[GFN1-xTB (tight binding)] In3Al2As5 (R3m), at 4 GPa (remark: without LO-TO splitting): highest optical phonon frequency at Γ = 383 1/cm
[DFT (LDA)] monoclinic As2Te3, biaxial ε_∥ = +2%, (001) plane (remark: without LO-TO splitting): highest optical phonon frequency at Γ = 193 1/cm; vs experimental value: unstrained As2Te3 (alpha, monoclinic, C2/m): highest zone-centre phonon 200 cm⁻¹ (powder, 300 K, Raman spectroscopy)
[DFT (r2SCAN)] Ca2MgF6 (I4/mmm) (remark: without LO-TO splitting): highest optical phonon frequency at Γ = 650 1/cm
[MACE-MPA-0 (machine-learned potential)] Ba2Bi3 (Immm) (remark: without LO-TO splitting): highest optical phonon frequency at Γ = 94 1/cm
[DFT (r2SCAN)] Ca2NiPdIn4 (Amm2) (remark: without LO-TO splitting): highest optical phonon frequency at Γ = 192 1/cm
[DFT-PBEsol] Sr2FeAgO6 (R-3) (remark: without LO-TO splitting): highest optical phonon frequency at Γ = 602 1/cm
[SG4] LiSr2AgO4 (P4/mmm) (remark: without LO-TO splitting): highest optical phonon frequency at Γ = 577 1/cm
[SevenNet-0+D3(BJ) (machine-learned potential)] TeP2O6F2 (P-3) (remark: without LO-TO splitting): highest optical phonon frequency at Γ = 954 1/cm